Computed values

## Lu2S2Te [Immm]
DFT-PBEsol results
calculated smallest direct gap: 1.912 eV

## Ba3SSe2 [P-3m1], (11-20) biaxial strain, ε∥ = +2%, ε⊥ = 0
DFT-r2SCAN results
calculated smallest direct gap: 2.618 eV

## Cs3SO4H [P-43m], ε_[111] = +2%, uniaxial
DD-PBE0 results
calculated smallest direct gap: 5.780 eV

## CdPb6STe6 [R3m], (0001) biaxial strain, ε∥ = +1%, ε⊥ = 0
DFT (LDA) results
calculated smallest direct gap: 0.644 eV

## InAlTe2 [Cm]
DFT-HSE06 results
calculated smallest direct gap: 1.004 eV

## magnesium tin nitride (MgSnN2) [Cm]
TPSS results
calculated smallest direct gap: 0.490 eV
measured: MgSnN2 (alloy, Fm-3m): band gap 2.3 eV

## Zr3HfLi2N6 [Cm], at a pressure of 4 GPa
DFT-r2SCAN results
calculated smallest direct gap: 2.219 eV

## AuPO2 [Pm]
HSE06+D3(BJ) results
calculated smallest direct gap: 1.964 eV